DFT results

- TiHfSe4, 2D slab: revPBE (remark: doubtful) DOS within ~0.2 eV of EF 0.148 states/eV per atom
- FeRuBi2O6 (space group R3), uniaxial strain ε = +0.8% along [0001]: GGA-PBEsol (remark: doubtful) energy difference ΔE with respect to the unstrained lattice 0.060 meV atom⁻¹, σ (uniaxial, tension positive) 0.478 GPa
- CuCl2 (space group P21/c): DFT-LDA (remark: doubtful: it relaxed to a cell whose proportions differ from the given one's by over 8%) volume per atom 18.0 Å^3/atom [measured: CuCl2 (C2/m): volume 21.92 Å³/atom (diffraction)]
- Sn2CuAu (space group P-3m1), uniaxial strain ε = +3% along [0001]: DFT-LDA calculated electronic band gap 0.00 eV
- 2H-TaS2: DFT-LDA (remark: doubtful: it includes the strain energy of another functional's geometry) formation enthalpy -1.24 eV per atom [measured: formation enthalpy -354 kJ/mol (powder, Kubaschewski's thermochemical tables)]
- HoB2 (space group P6/mmm), biaxially strained by -1% in the (0001) plane: WC (remark: doubtful) DOS within ~0.2 eV of EF 4.569 states/eV per atom, spin polarization around the Fermi energy -91.84 %
- RbNaHI (space group P4mm), +1% uniaxial strain along [001]: GGA-PBE volume per atom 35.4 Å^3/atom
- Co2MoTi3 (space group Fmm2), uniaxial strain ε = +2% along [100]: GGA-PBE volume per atom 14.5 Å^3/atom